| formula | space group | method | remark | result | experiment |
|---|---|---|---|---|---|
| S | P3221 | PET-OMat-S+D3(BJ) (machine-learned potential) | doubtful: it relaxed to a cell whose proportions differ from the given one's by over 8%; without LO-TO splitting | highest Γ-point phonon frequency 492 cm^-1 | S (orthorhombic S8, Fddd): highest zone-centre phonon 470 cm⁻¹ (powder, Raman) |
| YHfZn4 | P4/mmm | r²SCAN+SOC | - | V/N 18 Å3/atom | - |
| HfTiMnAu | P4mm | r²SCAN+rVV10 | - | V/N 16 Å3/atom | - |
| Cu2In4SbPTe4 | C222 | r2SCAN | - | calculated bandgap energy 0.2 eV | - |